Computed values

formula  space group  system  method  mean atomic volume [A^3/atom]  measured
EuClBr  Pnma  -  PBE+U  27.9  -
PbAs₂Sb₂O₉  I4/mmm  -  PET-OMat-S (machine-learned potential)  15.5  -
ordered In₀.₂Ga₀.₆Al₀.₂N  R3m  -  GFN1-xTB (tight binding)  13.6  -
β-divanadium nitride  P3̄1m  +1% uniaxial strain parallel to [112̄0]  GFN1-xTB (tight binding)  10.4  -
Sn₂CGe  R3m  +2% uniaxial strain parallel to [11̄00]  PBEsol  22.0  -
ordered ZnS₀.₅Te₀.₅  P3m1  -  PET-OMAD-S (machine-learned potential)  23.5  -
SiGe  P-3m1  +2.4% biaxial strain in the (11-20) plane  Tersoff (force field)  22.0  -
H₂NiO₂  P3̄m1  +1.5% (0001) biaxial strain  vdW-DF-C09  7.3  unstrained H2NiO2 (P-3m1): volume = 7.80 Å³/atom (293 K, diffraction)
cubic perovskite cesium lead bromide  -  -  SevenNet-0 (machine-learned potential)  43.4  volume = 40.45 Å³/atom (diffraction)
MgZn2O3  Cm  -2% uniaxial strain along [010]  MACE-MPA-0 (machine-learned potential)  12.2  -
Nb  Im-3m  -  r2SCAN+D3(BJ)  17.7  volume = 18.56 Å³/atom (diffraction)
Mo₂Co  Fm3̄m  3 GPa  PET-OMat-S (machine-learned potential)  15.5  -